Crystal & Space group & Case & lab value & Functional & Result \\
\hline
ordered Mg0.5Cd0.5Cu & I4/mmm & on the lattice of MgAgCu2 & - & HISS+SOC & calculated band gap 0.00 eV \\
YBr3 (yttrium bromide) & C2/m & - & - & LDA & highest zone-centre vibration of the computed cell 227.6 cm⁻¹ \\
Zr2Ti2AsSb & I4mm & - & - & PBEsol & density of states within about 0.2 eV of the Fermi level 0.590 states/eV per atom; shear modulus (Hill average) 63.70 GPa; Young's modulus (Hill average) 165.4 GPa; elastic constant C11 189.6 GPa; elastic constant C12 117.6 GPa; elastic constant C13 93.36 GPa \\
InAuI2 & C2/m & - & - & TPSS & mean electron effective mass 0.44 electron masses \\
Li3SbS4 (lithium thioantimonate) & I-42m & - & - & r2SCAN & static dielectric constant 6.6 \\
CuIn3As2S2 & P-4m2 & - & - & r2SCAN & density 5.220 g/cm³; mean distance to the nearest neighbour 2.497 Å; lattice constant a 4.169 Å; lattice constant c 11.38 Å; mean distance from the As site to its 4 nearest neighbours 2.613 Å \\
Ba3NAs & P63/mmc & - & - & optPBE-vdW & formation energy -0.94 eV per atom \\
ordered ZnSe0.125Te0.875 & P3m1 & -1% biaxial strain in the (10-10) plane & - & DD-r²SCANH & calculated band gap 1.89 eV \\
rhombohedral tungsten disulfide & - & -1.2% uniaxial strain along [1-100] & unstrained WS2 (3R, R3m): optical gap 2.07 eV & HSE06+D3(BJ) & calculated band gap 1.61 eV \\
CsRb2BiF6 & R3 & - & - & PBEsol & volume 22.8 Å³ per atom \\
ScHfZnCd & P4mm & - & - & rev-vdW-DF2 & density of states within about 0.2 eV of the Fermi level 0.838 states/eV per atom; mean Fermi velocity 2.439 10⁵ m/s \\
tetragonal indium monotelluride & - & - & formation enthalpy -71.2 kJ/mol (298.15 K, direct synthesis in a calorimetric bomb) & N12 & formation energy -0.23 eV per atom \\
MgHg2Pb2S5 & Imm2 & - & - & SCAN+rVV10 & volume 28.1 Å³ per atom \\
SrTiO3 (strontium titanate) & P21/m & -3% uniaxial strain along [001] & unstrained SrTiO3 (Pm-3m): electronic permittivity 6.1 (from refractive index squared); unstrained SrTiO3 (cubic, Pm-3m): refractive index 2.41 (298 K) & HLE16 & mean electronic relative permittivity 3.249; long-wavelength refractive index (mean over directions) 1.803 \\
MgLaAg2 & Fm-3m & - & - & OFR2 & density of states within about 0.2 eV of the Fermi level 0.902 states/eV per atom; mean Fermi velocity 4.116 10⁵ m/s \\
Y3Lu3Ru4In2 & I4/mmm & - & - & PET-MAD-S 1.6 (machine-learned potential) & shear modulus (Hill average) 46.08 GPa; Young's modulus (Hill average) 117.9 GPa; highest zone-centre vibration of the computed cell 197.4 cm⁻¹; energy of mixing from Y3Ru2In and Lu3Ru2In in the P4/mmm structure 8.817 meV/atom; Poisson's ratio (Hill average) 0.279; longitudinal speed of sound in a polycrystal 4.001 km/s \\